First-principles data

At the PBEsol level, a neutral Vac(Zn) center in zinc aluminate spinel (Fd-3m, no. 227) (cell size N_atoms = 28) shows an average displacement of first-nearest-neighbor atoms away from the defect site of 0.089 Å and a maximum host-atom displacement of 0.092 Å.
According to PBE, the (110) surface of SrCa2F6 (Immm) (13.0 Å film) has a γ_surf of 0.3 J/m².
At the PBE level, Na4PdAu3Pb4 (C222, no. 21) shows a theoretical band gap Eg of 0.0 eV.
At the LDA level, the orthorhombic cobalt monophosphide(100) surface (d_slab = 7.5 Å) shows a work function φ of 5.3 eV.
According to PBE, half-Heusler TiCoAs (F-43m) has a unit-cell edge length a of 5.606 Å, a mass per unit volume of 6.850 g/cc, an average nearest-neighbor distance ⟨dNN⟩ of 2.428 Å and a mean As–neighbor distance (4 nearest neighbors) of 2.428 Å.
At the PBE level, a 2D sheet of vanadium(IV) sulfide (P-3m1, no. 164) (3-layer stack) shows a D(E) averaged from about 0.2 eV below to about 0.2 eV above EF of 0.694 states/eV per atom.
According to PBEsol, the Ta2CSe(010) surface (Imm2, no. 44) (d_slab = 6.4 Å) has a work function φ of 4.7 eV.
According to LDA, the Bi2Sb2Se3Te3(010) surface (C2/m, no. 12) (d_slab = 4.2 Å) has an IP of 4.7 eV.
According to PBEsol, the B2 caesium iodide(110) surface (d_slab = 6.4 Å) has an E_vac − E_CBM of 1.5 eV. Measurements on CsI (Pm-3m) find an electron affinity of 0.1 eV.
According to PBE+D3(BJ), a sheet of Mo2SSe2Te (P21/m) (2 layers) has an E_vac − E_CBM of 4.0 eV.
According to PBE, a neutral Vac(O) center (next to 1 Al and 2 Ta) in alumotantite (aluminum orthotantalate) (supercell size: 48 atoms, reference: pure elements) (remark: doubtful: it includes the strain energy of another functional's geometry) has an E_f of 6.4 eV.
According to BLYP, the (001) surface of ReSTe (F-43m) (5.1 Å film) has a theoretical band gap Eg of 0.0 eV.
At the LDA level, Si substituting for P in In4As3P (P-43m) (1 in 4) (remark: doubtful) shows a total spin moment per cell of 0.000 μB and a maximum atom-resolved spin moment of 0.000 μB.
At the PBEsol level, a neutral Vac(Cr) center in Mo3CrN4 (P-6m2, no. 187) (cell size N_atoms = 32) shows a D(E) averaged from about 0.4 eV below to about 0.4 eV above EF of 0.448 states/eV per atom.
At the r2SCAN level, a Ga(As) center in ThCr2Si2-type BaRu2As2 (1-in-10 replacement) shows a D(E) averaged from about 0.4 eV below to about 0.4 eV above EF of 0.381 states/eV per atom.
At the PBE level, RuVO3 (R3c, no. 161) shows a mass per unit volume of 6.559 g/cc, an average nearest-neighbor distance ⟨dNN⟩ of 1.953 Å, a unit-cell edge length a of 4.858 Å, a c of 14.87 Å and a mean Ru–neighbor distance (6 nearest neighbors) of 2.061 Å.
At the AM05 level, Hf3Zr3C2N2 (P1, no. 1) shows a D(E) averaged from about 0.4 eV below to about 0.4 eV above EF of 0.494 states/eV per atom.
According to LDA, CdSn5O6 (Pm) has a D(E) averaged from about 0.4 eV below to about 0.4 eV above EF of 0.103 states/eV per atom.
At the r2SCAN+D3(BJ) level, Li9PN2 (R-3m, no. 166) shows an average volume per atom of 13 Å3/atom.
At the PBEsol level, the metallic silver(100) surface (C2/m, no. 12) (d_slab = 7.3 Å) (remark: doubtful: it includes the strain energy of another functional's geometry) shows a γ_surf of 1.2 J/m². As measured, Ag (Fm-3m) has a mean surface energy of 1.14 J/m².
According to LDA, a 2D sheet of 3R-molybdenum(IV) telluride (R3m, no. 160) (number of layers: 1) has an E_vac − E_CBM of 3.9 eV. Experimentally, MoTe2 (P63/mmc) has an electron affinity of 4.14 eV (film, 5.6 nm, UPS valence edge combined with the Tauc gap).
At the PBEsol level, In3Ga2AlP6 (P3m1, no. 156) shows a theoretical maximum gap around the Fermi energy of 0.732 eV and a theoretical E_LUMO − E_HOMO of 0.732 eV.
According to LDA, the Zn2SSe(11-20) surface (R3m, no. 160) (d_slab = 5.8 Å) has an E_vac − E_CBM of 3.6 eV.
According to r2SCAN, a neutral Va(V) center in C15 TaV2 (Fd-3m, no. 227) (cell size N_atoms = 24) (remark: doubtful) has a D(E) averaged from about 0.4 eV below to about 0.4 eV above EF of 0.984 states/eV per atom.